Calculated properties

Compound	Symmetry	Case	lab value	Functional	Remark	Result
Ge₅Si (100) surface	P2₁, no. 4	11.8 Å film, hydrogen-capped	-	HSE12	-	E_vac − E_VBM 5.27 eV
Zr₈N₂O₃ (110) surface	C2/m, no. 12	16.4 Å film	-	vdW-DF-cx	doubtful: it includes the strain energy of another functional's geometry	specific surface energy 2.38 J/m2
ScAuAl	P6̄2c, no. 190	-	-	PET-OMAD-S (machine-learned potential)	-	formation energy per atom -0.79 eV per atom
La₂FeAlO₆	I4/m, no. 87	-	-	DFT-r2SCAN	not the ground state	maximum local spin moment 4.037 μB
Fe₃Pt (100) surface	I4/mmm, no. 139	9.1 Å film	-	DFT-PBEsol	-	magnetic moment 2.17 Bohr magnetons per atom
In6Se3S2	C2/m	neutral S interstitial, 33-atom cell	-	DFT-PBEsol	-	DOS near E_F (about ±0.4 eV) 0.289 states/eV per atom
Ta2Ru3Co3	P-4m2	Zr substituting for Ta (next to 8 Co and 4 Ru), 1 in 8	-	DFT-r2SCAN	-	lattice constant a 3.771 Å; unit cell dimension c 7.467 Å; average nearest-neighbor distance at the 12-coordinate dopant site 2.679 Å; relative change in volume per atom 0.750 %
B2 LuCd (110) surface	-	10.2 Å film	-	r2SCAN+SOC	-	E_vac − E_F 3.90 eV
L12 PtNi₃	-	Ga replacing Pt, 1 in 8	-	DFT-r2SCAN	-	lattice constant a 3.616 Å; average nearest-neighbor distance at the 12-coordinate dopant site 2.540 Å; relative change in volume per atom -0.529 %
neptunium diboride (NpB₂)	P6/mmm, no. 191	neutral vacancy on the B sublattice, 24-atom cell	-	DFT-r2SCAN	-	DOS near E_F (about ±0.4 eV) 0.738 states/eV per atom; total magnetic moment per cell 0.000 μB; maximum local spin moment 3.093 μB
MnRhCoGe	F4̄3m, no. 216	Pt replacing Rh, 1 in 8	-	PET-OMat-S (machine-learned potential)	-	substitutional energy 0.37 eV
ZrTiPd₂Cu₂Al₂	P4̄m2, no. 115	-	-	DFT-PBEsol	-	reflectivity at 589 nm 49.59 %; n at 589 nm 2.743; extinction coefficient κ (λ = 589 nm) 2.785; n at 193 nm 1.212; extinction coefficient κ (λ = 193 nm) 2.255
La2MnIr3Si4	P-4m2	neutral Mn-on-La antisite, 30-atom cell, from the pure elements	-	PET-OMat-S (machine-learned potential)	-	E_f 3.43 eV
lutetium oxysulphide (Lu₂O₂S)	P3̄m1, no. 164	neutral vacancy on the O sublattice, 30-atom cell	Lu2O2S (P-3m1): optical gap 4.48 eV (at an unstated temperature, by diffuse reflectance, on a powder)	DD-PBE0+SOC	doubtful	computed largest energy gap near the Fermi level 2.296 eV
YZn4Ga2	Cmmm	(110) surface, 3.9 Å film	-	DFT-r2SCAN	doubtful	E_vac − E_F 4.29 eV
Ba₂CaSeO₆ (110) surface	Fm3̄m, no. 225	5.8 Å film	-	DFT-HSE06	-	E_vac − E_VBM 5.57 eV
Ag₃Cu	P4/nmm, no. 129	-	-	SevenNet-0 (machine-learned potential)	-	Hill-averaged shear modulus G_H 17.37 GPa; Hill Young's modulus E_H 49.09 GPa; elastic stiffness c11 115.7 GPa; elastic stiffness c12 77.47 GPa; elastic stiffness c13 89.03 GPa; elastic stiffness c33 104.0 GPa
Ni₃InAl₂ (101) surface	P4/mmm, no. 123	11.1 Å film	-	DFT-PBEsol	-	DOS near E_F (about ±0.2 eV) 0.502 states/eV per atom
TiPd₂In (101̄0) surface	P6₃/mmc, no. 194	3.8 Å film	-	DFT-r2SCAN	-	specific surface energy 1.76 J/m2
TaCoCuAl	P4mm, no. 99	-	-	MACE-MPA-0 (machine-learned potential)	-	compression modulus 181 GPa
Zr₃Ni₄Ge₄	Immm, no. 71	-	-	DFT-PBEsol	-	volume 14.7 Å3/atom
wurtz-stannite Ag₂CdGeS₄	-	P replacing S (site 1 of 3), 1 in 16	-	DFT (LDA)	doubtful: the moment doesn't fit the electron count, so bands are partly filled on this k-mesh	total magnetic moment per cell 0.855 μB; maximum local spin moment 0.417 μB
Sr₃Pd₄Bi₂Sb₂	P3̄m1, no. 164	-	-	optB88-vdW	-	DOS near E_F (about ±0.4 eV) 0.360 states/eV per atom
In4AlP2As3	Cm	(010) surface, 6.3 Å film	-	DFT-HSE06	-	computed E_g 1.16 eV